Within r²SCAN, orthorhombic GaLuGeO5 [Pbam] is found to have an enthalpy of formation of -2.57 eV atom⁻¹.

Within GGA-PBE, cubic RuLu [Pm-3m] is found to have an enthalpy of formation of -0.37 eV atom⁻¹.

Within r2SCAN+rVV10, monoclinic PbCs2Br6 [P21/c] is found to have an enthalpy of formation of -1.29 eV atom⁻¹.

Within r2SCAN+rVV10, rhombohedral MoLiN2 [R3m] is found to have an enthalpy of formation of -0.67 eV atom⁻¹. Experimentally, MoLiN2 (R3) has a formation enthalpy of -390 kJ/mol, or -1 eV/atom (high-temperature calorimetry).

tetragonal HfGaTe [P4/nmm] was studied in r2SCAN+rVV10, where its enthalpy of formation equals -0.66 eV atom⁻¹.

Within r²SCAN, chalcopyrite cadmium silicon diarsenide is found to have an enthalpy of formation of -0.20 eV atom⁻¹. Experiment gives it a formation enthalpy of -74.5 kJ/mol, or -0.193 eV/atom.

Within r²SCAN, hexagonal Mo2CBi2 [P63/mmc] is found to have an enthalpy of formation of 0.12 eV atom⁻¹.

tetragonal V2ScLuO8 [I-4m2] was studied in r²SCAN, where its enthalpy of formation equals -3.19 eV atom⁻¹.

Within r²SCAN, tetragonal AlNaGe [P4/nmm] is found to have an enthalpy of formation of -0.26 eV atom⁻¹.

Within r2SCAN+D4, tetragonal PaON [P4/nmm] is found to have an enthalpy of formation of -3.08 eV atom⁻¹.

tetragonal SnPbBaF6 [P4/nmm] was studied in r2SCAN+rVV10, where its enthalpy of formation equals -3.12 eV atom⁻¹.

moncheite (platinum ditelluride) was studied in vdW-DF-cx, where its enthalpy of formation equals -0.38 eV atom⁻¹. In the lab, it shows a formation enthalpy of -81 kJ/mol (powder, 298.15 K, calorimetry).

NaAlF4 [C2] was studied in r²SCAN, where its enthalpy of formation equals -3.58 eV atom⁻¹.

orthorhombic CdMgSi2Se6 [C222] was studied in r²SCAN, where its enthalpy of formation equals -0.71 eV atom⁻¹.

rhombohedral ReBiPbO7 [R-3] was studied in r2SCAN+rVV10, where its enthalpy of formation equals -1.42 eV atom⁻¹.

rhombohedral InLaI [R-3m] was studied in r²SCAN, where its enthalpy of formation equals -1.23 eV atom⁻¹.

monoclinic Cu3Ti2P4 [Pm] was studied in r²SCAN, where its enthalpy of formation equals -0.60 eV atom⁻¹.

tetragonal CuLaBC [P4/nmm] was studied in r²SCAN, where its enthalpy of formation equals -0.27 eV atom⁻¹.

tetragonal BeZnS2 [I-42d] was studied in r²SCAN, where its enthalpy of formation equals -1.09 eV atom⁻¹.

strontium-intercalated graphite (SrC6) was studied in r2SCAN+rVV10, where its enthalpy of formation equals -0.10 eV atom⁻¹.

rhombohedral In2CuTlSe4 [R3m] was studied in r²SCAN, where its enthalpy of formation equals -0.55 eV atom⁻¹.

trigonal SnCdP2S6 [P-31c] was studied in r²SCAN, where its enthalpy of formation equals -0.44 eV atom⁻¹.

Within r2SCAN+rVV10, orthorhombic InKClF3 [Cmcm] is found to have an enthalpy of formation of -2.61 eV atom⁻¹.

triclinic trizinc diphosphate [P-1] was studied in GGA-PBEsol, where its enthalpy of formation equals -1.97 eV atom⁻¹. Experimentally, Zn3(PO4)2 (phase not stated) has a formation enthalpy of -2899.5 kJ/mol, or -2.3116 eV/atom (298 K).